DFT results

We ran PET-OMAD-S (machine-learned potential) on GeSc2Se2Te2 (space group I-4m2) (remark: without LO-TO splitting) and found that its highest phonon wavenumber at q = 0 (without LO–TO splitting) is 222 cm^-1.
We ran LDA on a 2D form of dibismuth triselenide and found that its calculated band gap E_g is 0.8 eV.
We ran LDA on gallium(III) antimonide-I and found that its empirically estimated Vickers hardness is 5.025 GPa, its polycrystalline P-wave velocity is 4.189 km s⁻¹, its shear sound speed (polycrystalline) is 2.405 km s⁻¹ and its Debye temperature from elastic constants is 263.1 K. Measurements on it find a Knoop hardness of 448 kgf/mm², or 4.39 GPa (zincblende, 300 K), a longitudinal speed of sound of 4.26 km/s (298 K), a transverse speed of sound of 2.52 km/s and a Debye temperature of 266 K (referred to 0 K).
We ran AIREBO (force field) on a 2D form of carbon (+2.4% equibiaxial in-plane strain) and found that its lowest zone-center optical phonon frequency (negative if imaginary) is 511.8 cm^-1.
We ran PET-OMat-S (machine-learned potential) on CCrTaTi (space group P-3m1) and found that its volume per atom is 13 Å3/atom.
We ran r2SCAN+D4 on ordered Ga1.5Al0.5O3 (space group R3) and found that its volume per atom is 9 Å3/atom.
We ran PBEsol on rock-salt LaAs (space group Fm-3m) (+1% uniaxial strain along [110]) and found that its volume per atom is 29 Å3/atom. In experiments on unstrained LaAs (Fm-3m), the volume is 29.09 Å³/atom (diffraction).
When Ag3O13V6 (space group C2/m) is calculated with PBE+U, the a is 14.96 angstrom, the unit-cell parameter b is 3.797 angstrom, the lattice parameter c is 9.570 angstrom and the conventional unit cell angle β is 102.9 degrees.